Calculated properties

compound	symmetry	system	functional	average volume per atom [Å^3/atom]	experiment
Ba3 Co4 O12 Sr1	Pm	magnetic moments reversed on every other (001) plane	GGA-PBEsol	12.6	-
Ba3 O7 Zr2	I4/mmm	-	GGA-PBEsol	15.8	-
C1 Cu6 Se1	P$\bar{6}$m2	under 12 GPa	PET-OMat-S (machine-learned potential)	11.8	-
Hf2 N5 Nb3	P$\bar{6}$m2	-	PET-OMat-S (machine-learned potential)	11.4	-
Si3 Sn1	Pmma	under uniaxial strain of +1.5% in the [010] direction	SevenNet-0 (machine-learned potential)	23.5	-
O6 Pb1 Sr1 Ta2	P4/mmm	(110) in-plane biaxial strain of +1.5%	PET-OMAD-S (machine-learned potential)	13.2	-
RuTe2	Pa-3	+1% biaxial strain in the (001) plane	GGA-PBE	22.9	unstrained RuTe2 (Pa-3): volume 21.75 Å³/atom (diffraction)
Na2FeSnO4	Pmn21	-	PBE+U	15.5	-
SiTa	I-4m2	-	DFT-LDA	16.1	-
chalcopyrite CuInSe2	I-42d	at 2 GPa	r2SCAN meta-GGA	23.8	CuInSe2 (I-42d) at ambient pressure: volume 24.26 Å³/atom (diffraction)
CdI2-type MgI$_{2}$	-	-	PET-OMat-S+D3(BJ) (machine-learned potential)	33.5	volume 34.18 Å³/atom (150 K, diffraction)
rock-salt LaS	Fm-3m	-	GGA-PBE	25.5	volume 25.08 Å³/atom (diffraction)
IrPtNi2Si4	Pm	-	SevenNet-0 (machine-learned potential)	13.6	-
LaAlTa2S8	Cm	-1% biaxial strain in the (001) plane	GGA-PBE	23.9	-
tetragonal perovskite SrRuO$_{3}$	I4/mcm	(100) in-plane biaxial strain of -0.8%	GGA-PBE	12.3	unstrained SrRuO3 (Pnma): volume 12.08 Å³/atom (diffraction)
S2 Se2 Sn5 Te1	Imm2	(010) in-plane biaxial strain of -1.5%	DFT-LDA	25.0	-